Simulation summary

We ran GGA-PBEsol on B27 SiTi and found that its lattice parameter a is 6.452 Å, its unit-cell edge length b is 3.622 Å, its c is 4.964 Å, its density ρ is 4.349 g/cm³, its mean nearest-neighbour distance is 2.468 Å and its shortest Si nearest-neighbour distance is 2.391 Å. When it is measured, a = 6.55, b = 3.64, c = 4.99 Å (published cell of synthetic SiTi, on the paper's own axes) and the density is 4.21 g/cm³ (X-ray). We ran GGA-PBEsol on GaAlO3 [Cm] (+3% biaxial strain in the (100) plane) and found that its lattice parameter a is 11.71 Å, its unit-cell edge length b is 3.072 Å, its c is 5.894 Å, its density ρ is 4.695 g/cm³, its mean nearest-neighbour distance is 1.839 Å and its shortest Ga nearest-neighbour distance is 1.836 Å. We ran r²SCAN on kyanite (Al₂O₅Si) and found that its lattice parameter a is 5.568 Å, its unit-cell edge length b is 7.123 Å, its c is 7.850 Å, its density ρ is 3.671 g/cm³, its mean nearest-neighbour distance is 1.717 Å and its shortest Si nearest-neighbour distance is 1.623 Å. In experiments on Al2O5Si (P-1), a = 7.12, b = 7.848, c = 5.574 Å (single crystal, single-crystal X-ray diffraction, on the paper's own axes) and the density is 3.6 g/cm³ (kyanite). We ran GGA-PBE on hexagonal Al₃Cu₃Pt₂ [P6̄m2, hexagonal] and found that its lattice parameter a is 4.243 Å, its c is 7.789 Å, its density ρ is 9.049 g/cm³ and its mean nearest-neighbour distance is 2.501 Å. We ran rev-vdW-DF2 on 2H-Se₂W and found that its lattice parameter a is 3.303 Å, its c is 13.09 Å, its density ρ is 9.178 g/cm³, its mean nearest-neighbour distance is 2.546 Å, its shortest W nearest-neighbour distance is 2.546 Å and its longest W bond length in the first coordination shell is 2.546 Å. Experimentally, it has a = 3.286 Å (2H) and a density of 9.2 g/cm³. When tetragonal Bi₂GaIn [P4/mmm, tetragonal] (+3% biaxial strain in the (001) plane) is calculated with GGA-PBE, the lattice parameter a is 4.154 Å, the c is 6.721 Å, the density ρ is 8.626 g/cm³, the mean nearest-neighbour distance is 3.317 Å, the shortest Bi nearest-neighbour distance is 3.274 Å and the longest Bi bond length in the first coordination shell is 4.154 Å. When hexagonal MoSeTe [P6̄m2, hexagonal] (+1% biaxial strain in the (0001) plane) is calculated with rev-vdW-DF2, the lattice parameter a is 3.451 Å, the c is 26.93 Å, the density ρ is 7.231 g/cm³, the mean nearest-neighbour distance is 2.632 Å, the shortest Te nearest-neighbour distance is 2.717 Å and the longest Te bond length in the first coordination shell is 2.724 Å. When CdZnTe2 [R3m] (+1% biaxial strain in the (0001) plane) is calculated with GGA-PBE, the lattice parameter a is 4.562 Å, the c is 22.13 Å, the density ρ is 5.409 g/cm³, the mean nearest-neighbour distance is 2.734 Å, the shortest Zn nearest-neighbour distance is 2.675 Å and the longest Zn bond length in the first coordination shell is 2.752 Å. When BaTe3 [P-421m] is calculated with GGA-PBEsol, the lattice parameter a is 7.920 Å, the c is 4.253 Å, the density ρ is 6.476 g/cm³ and the longest Te bond length in the first coordination shell is 3.064 Å. Experiment gives it a = 7.915, c = 4.43 Å. When Au5Ga [R32] is calculated with GGA-PBEsol, the lattice parameter a is 4.995 Å, the c is 14.02 Å, the density ρ is 17.34 g/cm³ and the mean nearest-neighbour distance is 2.859 Å. We ran GGA-PBEsol on orthorhombic NaNbO₃ [Amm2, orthorhombic] and found that its lattice parameter a is 3.910 Å, its unit-cell edge length b is 5.594 Å, its c is 5.652 Å, its density ρ is 4.403 g/cm³, its mean nearest-neighbour distance is 2.011 Å and its shortest Nb nearest-neighbour distance is 1.873 Å. As measured, NaNbO3 (orthorhombic, Pbcm) has a density of 4.55 g/cm³. When diamond-cubic Sn is calculated with DFT-LDA, the lattice parameter a is 6.477 Å, the density ρ is 5.804 g/cm³, the mean nearest-neighbour distance is 2.805 Å, the shortest Sn nearest-neighbour distance is 2.805 Å and the longest Sn bond length in the first coordination shell is 2.805 Å. When it is measured, a = 6.489 Å (298 K, semiconducting form) and the density is 5.8 g/cm³ (gray tin, diamond type). We ran rev-vdW-DF2 on Sn4C3Ge [P3m1] (+2% uniaxial strain along [1-100]) and found that its lattice parameter a is 3.758 Å, its c is 12.65 Å, its density ρ is 6.325 g/cm³, its mean nearest-neighbour distance is 2.260 Å, its shortest C nearest-neighbour distance is 2.208 Å and its longest C bond length in the first coordination shell is 2.271 Å. We ran GGA-PBE on tetragonal CSi₃ [P4̄m2, tetragonal] and found that its lattice parameter a is 3.439 Å, its c is 5.028 Å, its density ρ is 2.688 g/cm³ and its mean nearest-neighbour distance is 2.068 Å. We ran GGA-PBEsol on alpha-P₂Zn₃ [P4₂/nmc, tetragonal] (-1% biaxial strain in the (001) plane) and found that its lattice parameter a is 7.902 Å, its c is 11.33 Å, its density ρ is 4.845 g/cm³, its mean nearest-neighbour distance is 2.338 Å, its shortest P nearest-neighbour distance is 2.312 Å and its longest P bond length in the first coordination shell is 2.541 Å. As measured, unstrained P2Zn3 (P42/nmc) has a density of 4.55 g/cm³ (288 to 298 K). As measured, unstrained P2Zn3 (tetragonal, P2Zn3 type (D5_9), P42/nmc) has a = 8.113, c = 11.47 Å (single crystal, single-crystal X-ray diffraction). We ran GGA-PBE on rhombohedral Au₃Fe₃O₈ [R32, rhombohedral] and found that its lattice parameter a is 7.826 Å, its c is 9.798 Å, its density ρ is 8.498 g/cm³, its mean nearest-neighbour distance is 1.911 Å, its shortest Fe nearest-neighbour distance is 1.834 Å and its longest Fe bond length in the first coordination shell is 1.934 Å. When monoclinic Na₂O₁₅V₆ [Cm, monoclinic] is calculated with PBE+U, the lattice parameter a is 15.92 Å, the unit-cell edge length b is 3.685 Å, the c is 10.50 Å and the conventional unit-cell parameter β is 100.3 deg. When tetragonal N₃Sc₂Y [I4/mmm, tetragonal] (-0.8% biaxial strain in the (001) plane) is calculated with GGA-PBEsol, the lattice parameter a is 3.248 Å, the c is 13.85 Å, the density ρ is 5.022 g/cm³, the mean nearest-neighbour distance is 2.214 Å, the shortest Y nearest-neighbour distance is 2.296 Å and the longest Y bond length in the first coordination shell is 2.384 Å. When trigonal MoS₂Se₂W [P3m1, trigonal] is calculated with PBE+D3(BJ), the lattice parameter a is 3.214 Å, the c is 24.85 Å, the density ρ is 7.497 g/cm³, the mean nearest-neighbour distance is 2.459 Å, the shortest Mo nearest-neighbour distance is 2.405 Å and the longest Mo bond length in the first coordination shell is 2.523 Å. We ran GGA-PBE on tetragonal Ge₅Ni₆Tb₂ [I4/mmm, tetragonal] and found that its lattice parameter a is 4.017 Å and its c is 25.16 Å. We ran DFT-LDA on Al and found that its lattice parameter a is 3.991 Å, its density ρ is 2.819 g/cm³ and its mean nearest-neighbour distance is 2.822 Å. When it is measured, a = 4.04 Å and the density is 2.7 g/cm³ (cast). When NbMo2Se4 [C2/m] (+1% uniaxial strain along [001]) is calculated with GGA-PBEsol, the lattice parameter a is 13.70 Å, the unit-cell edge length b is 3.237 Å, the c is 6.335 Å, the density ρ is 7.777 g/cm³, the mean nearest-neighbour distance is 2.540 Å and the shortest Se nearest-neighbour distance is 2.492 Å. When orthorhombic In₃N₄Y [Cmmm, orthorhombic] (-1.5% biaxial strain in the (100) plane) is calculated with GGA-PBE, the lattice parameter a is 6.776 Å, the unit-cell edge length b is 9.319 Å, the c is 3.350 Å, the density ρ is 7.683 g/cm³, the mean nearest-neighbour distance is 2.317 Å and the shortest N nearest-neighbour distance is 2.280 Å. We ran DFT-LDA on InGaP2 [P3m1] (-0.8% uniaxial strain along [0001]) and found that its lattice parameter a is 3.961 Å, its c is 12.99 Å, its density ρ is 4.636 g/cm³, its mean nearest-neighbour distance is 2.395 Å, its shortest P nearest-neighbour distance is 2.330 Å and its longest P bond length in the first coordination shell is 2.515 Å. When monoclinic Fe₂Ni [C2/m, monoclinic] (+1% biaxial strain in the (001) plane) is calculated with GGA-PBEsol, the lattice parameter a is 13.06 Å, the unit-cell edge length b is 2.472 Å, the c is 4.310 Å, the density ρ is 8.617 g/cm³, the mean nearest-neighbour distance is 2.470 Å and the shortest Fe nearest-neighbour distance is 2.465 Å. When perovskite LaLuO₃ is calculated with DFT-LDA, the lattice parameter a is 5.897 Å, the unit-cell edge length b is 8.202 Å, the c is 5.721 Å, the density ρ is 8.686 g/cm³ and the mean nearest-neighbour distance is 2.197 Å. We ran GGA-PBE on rhombohedral AlAsGaN [R3m, rhombohedral] (+1% uniaxial strain along [0001]) and found that its lattice parameter a is 3.540 Å, its c is 18.43 Å, its density ρ is 4.623 g/cm³, its mean nearest-neighbour distance is 2.116 Å, its shortest Ga nearest-neighbour distance is 2.007 Å and its longest Ga bond length in the first coordination shell is 2.007 Å. We ran GGA-PBEsol on orthorhombic O₃Sb₂ [Pccn, orthorhombic] (+4.5% biaxial strain in the (001) plane) and found that its lattice parameter a is 5.124 Å, its unit-cell edge length b is 12.81 Å, its c is 5.363 Å, its density ρ is 5.499 g/cm³, its mean nearest-neighbour distance is 2.016 Å and its shortest Sb nearest-neighbour distance is 2.004 Å. When O3Sb2 (beta, orthorhombic valentinite, Pccn) is measured, a = 4.891, b = 12.43, c = 5.406 Å (20 K, powder neutron diffraction, on the paper's own axes). When unstrained O3Sb2 (valentinite, Pccn) is measured, the density is 5.828 g/cm³ (X-ray density from cell). We ran rev-vdW-DF2 on AgInClBr [Amm2] (-1% uniaxial strain along [100]) and found that its lattice parameter a is 3.906 Å, its unit-cell edge length b is 4.099 Å, its c is 13.88 Å, its density ρ is 5.051 g/cm³, its mean nearest-neighbour distance is 2.784 Å and its shortest Ag nearest-neighbour distance is 2.614 Å. When hexagonal MoTe₄W [P6̄m2, hexagonal] (+0.5% biaxial strain in the (0001) plane) is calculated with rev-vdW-DF2, the lattice parameter a is 3.552 Å, the c is 14.06 Å, the density ρ is 8.541 g/cm³, the mean nearest-neighbour distance is 2.737 Å, the shortest Te nearest-neighbour distance is 2.735 Å and the longest Te bond length in the first coordination shell is 2.740 Å. When hexagonal Co₇Ge₄ [P6̄m2, hexagonal] (+1% biaxial strain in the (0001) plane) is calculated with DFT-LDA, the lattice parameter a is 3.920 Å, the c is 9.627 Å, the density ρ is 9.111 g/cm³, the mean nearest-neighbour distance is 2.309 Å, the shortest Co nearest-neighbour distance is 2.263 Å and the longest Co bond length in the first coordination shell is 2.592 Å. We ran GGA-PBEsol on rhombohedral CNTiV [R3m, rhombohedral] and found that its lattice parameter a is 2.944 Å, its c is 14.49 Å, its density ρ is 5.714 g/cm³ and its mean nearest-neighbour distance is 2.070 Å.